crystal & space group & system & experiment & theory & remark & result \\
\hline
Fe$_{5}$Ni intermetallic & P$\bar{6}$m2, no. 187 & - & - & PBE & not the ground state; doubtful & average volume per atom 10 Å3/atom \\
calcium palladium oxide (Ca$_{4}$PdO$_{6}$) & R$\bar{3}$c, no. 167 & - & - & HSE06@PBE & - & calculated minimum direct energy gap 3.579 eV \\
Tl4C3 & R-3m & - & - & LDA & - & lowest Γ-point phonon frequency excluding acoustic modes (imaginary reported as negative) 32.44 1/cm \\
cubic perovskite O$_{3}$PbTi & - & - & O3PbTi (P4mm): volume 12.68 Å³/atom (298 K, diffraction) & PBEsol & - & average volume per atom 12 Å3/atom \\
ordered ZrS$_{0.5}$SeTe$_{0.5}$ & P3m1, no. 156 & - & - & LDA & - & DOS near E$_{F}$ (about ±0.2 eV) 0.432 states/eV per atom \\
BInN$_{2}$ & Pmma, no. 51 & - & - & rev-vdW-DF2 & doubtful & hole effective mass m$_{h}$* harmonically averaged over directions 0.732 m_0 \\
Sc3InN4 & P21/m & +0.75% uniaxial strain along [100] & - & SCAN & - & conduction-band effective mass 0.46 m_0 \\
Rb & Im-3m & - & volume 88.14 Å³/atom (77 K, diffraction) & PBEsol & - & average volume per atom 86 Å3/atom \\
ε-GaSe & - & - & formation enthalpy -159 kJ/mol (298 K) & PBE+D3(BJ) & - & ΔH$_{f}$ -0.6 eV atom⁻¹ \\
La2ScAlO6 & I4/m & +3% biaxial strain in the (001) plane & - & PBEsol & - & strain energy per atom 18.97 meV atom⁻¹; average in-plane stress (tensile positive) 8.287 GPa \\
ordered Hg$_{0.75}$Zn$_{0.25}$S$_{0.5}$Se$_{0.5}$ & I4/mmm, no. 139 & - & - & PBE & - & ΔH$_{f}$ -0.1 eV atom⁻¹ \\
matlockite-type BaBrF & P4/nmm, no. 129 & -2.4% strain applied along the [110] axis & - & PBEsol & - & strain averaged over the two transverse directions 0.811 % \\
cerium oxide (CeO) & Fm$\bar{3}$m, no. 225 & - & a = 5.089 Å (rock salt, phase prepared at high pressure), density 7.9 g/cm³ & PBEsol & - & cell length a 4.914 angstrom; mass per unit volume 8.740 g/cm3; mean nearest-neighbour (NN) spacing 2.457 angstrom; shortest O–neighbor distance in the first coordination shell 2.457 angstrom; d$_{max}$ from O to its first coordination shell 2.457 angstrom \\
α-ILiO$_{3}$ & - & +3% strain applied along the [0001] axis & unstrained ILiO3 (P63): volume 13.44 Å³/atom (diffraction) & LDA & - & average volume per atom 12 Å3/atom \\
1T-PdTe$_{2}$ & - & biaxial ε$_{∥}$ = +1.6%, (0001) plane & - & PBE & - & DOS near E$_{F}$ (about ±0.2 eV) 0.478 states/eV per atom; mean magnitude of the group velocity on the Fermi surface 6.821 10⁵ m/s; strain energy per atom 4.272 meV atom⁻¹; average in-plane stress (tensile positive) 1.672 GPa \\
Sn2SeTe & - & sheet, +3% biaxial strain in its plane & - & r²SCAN & - & calculated VBM–CBM gap 1.1 eV \\
ordered Cu$_{2}$Ge$_{0.5}$Si$_{0.5}$O$_{4}$ & P3m1, no. 156 & - & - & PBEsol & - & ΔH$_{f}$ -1.2 eV atom⁻¹ \\
rhodium iridium oxide (RhIrO$_{4}$) & Pmn2$_{1}$, no. 31 & - & - & PBE & - & DOS near E$_{F}$ (about ±0.4 eV) 0.510 states/eV per atom \\
gallium scandium nitride (Ga$_{5}$ScN$_{6}$) & R3, no. 146 & - & - & MACE-MPA-0 (machine-learned potential) & without LO-TO splitting & maximum zone-center phonon frequency (no LO-TO splitting) 636 1/cm \\
platinum nickel telluride (Pt$_{3}$NiTe$_{4}$) & R3m, no. 160 & -3.6% strain applied along the [11$\bar{2}$0] axis & - & rev-vdW-DF2 & - & DOS near E$_{F}$ (about ±0.2 eV) 0.494 states/eV per atom; strain energy per atom 7.180 meV atom⁻¹; uniaxial tensile stress (negative in compression) -2.652 GPa \\
W3Mo4 & R3m & - & - & r2SCAN+rVV10 & - & calculated VBM–CBM gap 0.0 eV \\
alpha-NaS & P-62m & - & - & LDA & - & hole effective mass m$_{h}$* harmonically averaged over directions 0.970 m_0 \\
MnFeIn4O8 & F-43m & +2% biaxial strain in the (001) plane & - & AM05 & not the ground state; doubtful & DOS near E$_{F}$ (about ±0.4 eV) 0.244 states/eV per atom; spin polarization near E$_{F}$ -90.06 % \\
Li3NiB3O7 & P-1 & - & - & PBE+U & - & largest local magnetic moment (spin contribution) 1.790 μ_B \\
AsIMg$_{2}$ & R3m, no. 160 & biaxial ε$_{∥}$ = -1.5%, (0001) plane & - & LDA & - & strain energy per atom 3.830 meV atom⁻¹; average in-plane stress (tensile positive) -1.385 GPa \\
CSi$_{3}$ & P$\bar{4}$m2, no. 115 & biaxial ε$_{∥}$ = +2.4%, (001) plane & - & r²SCAN & - & DOS near E$_{F}$ (about ±0.2 eV) 0.055 states/eV per atom; strain energy per atom 12.66 meV atom⁻¹; average in-plane stress (tensile positive) 5.685 GPa \\
monoclinic CdCoS2Sb2 & Pm & -1% biaxial strain in the (001) plane & - & LDA & - & d$_{max}$ from Cd to its first coordination shell 2.885 angstrom; (001) out-of-plane strain 0.818 % \\
ordered Ba$_{0.5}$Sr$_{0.5}$ZrO$_{3}$ & P4/mmm, no. 123 & - & - & PBEsol & - & conduction-band effective mass 0.48 m_0 \\
lithium titanium vanadium oxide (Li$_{4}$TiV$_{3}$O$_{10}$) & P$\bar{4}$m2, no. 115 & - & - & PBE+U & - & magnetization M 0.2 μB/atom \\
ordered Sn$_{1.5}$Ge$_{1.5}$As$_{4}$ & R$\bar{3}$m, no. 166 & - & - & MACE-MPA-0 (machine-learned potential) & - & incompressibility 53 GPa \\
ordered Mg$_{0.5}$Zn$_{0.5}$O & Pmn2$_{1}$, no. 31 & +2% strain applied along the [010] axis & - & PBE+D3(BJ) & - & strain energy per atom 0.783 meV atom⁻¹; uniaxial tensile stress (negative in compression) 1.162 GPa \\
copper beryllium chloride (CuBeCl$_{4}$) & P$\bar{4}$m2, no. 115 & - & - & r²SCAN & - & magnetization M 0.2 μB/atom \\